DFT results

GFN1-xTB (tight binding) gives hexagonal close-packed Pd an atomic volume of 15.9 Å^3/atom. Experiment gives Pd (Fm-3m) a volume of 14.71 Å³/atom (diffraction).
DFT (PBE) predicts that Ni2Al3Ge (Fd-3m) has an atomic volume of 13.9 Å^3/atom.
SevenNet-l3i5 (machine-learned potential) predicts that Cr3NiAs4 (P-3m1) has an atomic volume of 15.8 Å^3/atom.
DFT (PBE) gives orthorhombic TaNbC<sub>2</sub> (Imm2, No. 44) an atomic volume of 11.6 Å^3/atom.
DFT (PBEsol) predicts that trigonal Mg<sub>2</sub>ZnO<sub>3</sub> (P-3m1, No. 164) ((0001) biaxial strain, ε = +2%) has an atomic volume of 9.7 Å^3/atom.
DFT (PBE) gives orthorhombic TiWSi<sub>4</sub> (Amm2, No. 38) ((001) biaxial strain, ε = -1.2%) an atomic volume of 13.9 Å^3/atom.
DFT (PBEsol) gives HfCoSi (F-43m) an atomic volume of 15.6 Å^3/atom.
MACE-MPA-0 (machine-learned potential) gives orthorhombic MnGeO<sub>4</sub> (Cmmm, No. 65) an atomic volume of 9.7 Å^3/atom.
DFT (PBE) gives B1 ScN ((001) biaxial strain, ε = -2%) an atomic volume of 11.2 Å^3/atom. In experiments on unstrained ScN (Fm-3m), the volume is 11.46 Å³/atom (diffraction).
SevenNet-l3i5+D3(BJ) (machine-learned potential) gives tetragonal MgCdSe<sub>2</sub> (I-42d, No. 122) an atomic volume of 27.3 Å^3/atom.
DFT-LDA gives orthorhombic GeSc<sub>2</sub>SeTe<sub>3</sub> (Imm2, No. 44) an atomic volume of 25.7 Å^3/atom.
vdW-DF-C09 predicts that GaSbBr (P-3m1) has an atomic volume of 26.5 Å^3/atom.
DFT (PBE) predicts that Na4SiGeO6 (Cm) has an atomic volume of 13.9 Å^3/atom.
PET-MAD-S 1.6 (machine-learned potential) predicts that orthorhombic In<sub>2</sub>GaAlSb<sub>4</sub> (Pmm2, No. 25) (uniaxial strain ε = -1.5% along [010]) has an atomic volume of 31.8 Å^3/atom.
DFT (PBEsol) gives monoclinic SnSiO<sub>4</sub> (C2/m, No. 12) ((100) biaxial strain, ε = +2%) an atomic volume of 19.7 Å^3/atom.
MACE-MPA-0 (machine-learned potential) predicts that Li2Hf2O5 (P4/mmm) has an atomic volume of 13.7 Å^3/atom.